Computed values

DFT (r2SCAN) run on ordered Mg0.5Cd0.5Al2O4 in F-43m, no. 216, neutral Mg_Al center, 28-atom supercell finished: computed largest Eg near the Fermi energy = 4.273 eV, computed energy gap between occupied and unoccupied states = 0.000 eV
DFT (r2SCAN) run on ordered Ta0.5Nb0.5PO5 in P4mm, no. 99, neutral V_O center (site 3 of 4), 28-atom supercell finished: total spin moment ms of the cell = 2 μ_B, largest on-site spin moment = 0.365 μ_B
RPBE run on ordered W0.5Mo0.5(010) surface in Cmmm, no. 65, slab thickness = 6.7 Å finished: density of states N(E) averaged over approximately EF ± 0.2 eV = 0.884 states/eV per atom
DFT (r2SCAN) run on ordered Na0.5Li0.5GeTaO5 in C2, no. 5 (remark: doubtful: it includes the strain energy of another functional's geometry) finished: mixing energy relative to NaGeTaO5 and LiGeTaO5 in the C2/c structure = 17.40 meV atom⁻¹
DFT-PBE run on Ga2AlPAs2 in Imm2, neutral P vacancy, 30-atom cell, from the pure elements finished: E_form = 3.59 eV
DFT (LDA) run on InAl2N3(11-20) surface in P3m1, no. 156, slab thickness = 8.1 Å (remark: doubtful: it includes the strain energy of another functional's geometry) finished: γ_surf = 1.94 J/m²
RPBE run on PdTe2 in P-3m1, no. 164, Mo_Pd center, doped with 11.1% molybdenum and biaxially strained by -1% in the (0001) plane finished: density of states N(E) averaged over approximately EF ± 0.4 eV = 0.504 states/eV per atom
DFT-PBEsol run on FeTi2S4(001) surface in C2/m, no. 12, slab thickness = 15.2 Å (remark: doubtful) finished: mean nearest-neighbour distance = 2.275 Å, film thickness (nucleus to nucleus) = 14.58 Å, minimum distance between any two atoms = 2.212 Å
DFT (r2SCAN) run on Sc3InAl2N6 in C2, no. 5, neutral V_Al center (site 2 of 2), 36-atom supercell (remark: doubtful: the moment doesn't fit the electron count, so bands are partly filled on this k-mesh) finished: total spin moment ms of the cell = 2.714 μ_B, largest on-site spin moment = 0.289 μ_B
DFT-PBE run on corundum-type Ti2O3(0001) surface, slab thickness = 9.3 Å finished: density of states N(E) averaged over approximately EF ± 0.2 eV = 1.048 states/eV per atom
TASK run on ordered Ba1.5Sr0.5CaMoO6 in P-4m2, no. 115 (remark: doubtful) finished: reciprocal of the direction-averaged inverse hole effective mass = 1.537 m_e
vdW-DF-cx run on Ba3NP in Pm-3m finished: highest Γ-point phonon frequency of the simulation cell = 396.9 cm⁻¹
HSE06@PBE run on HfPt2S6 in P-31m, no. 162 finished: computed Eg = 1.92 eV
PET-MAD-S 1.6 (machine-learned potential) run on PdAsSe in P213, no. 198 finished: average volume per atom = 19.4 Å³/atom; vs experiment: volume = 18.87 Å³/atom (diffraction)
PBE+D3(BJ) run on β-InSe, P_Se center, 1 out of 16 (remark: doubtful: the moment doesn't fit the electron count, so bands are partly filled on this k-mesh) finished: computed energy gap between occupied and unoccupied states = 0.000 eV
WC run on TaNb3 in Fm-3m, (110) surface, 9.3 Å film finished: density of states N(E) averaged over approximately EF ± 0.2 eV = 1.272 states/eV per atom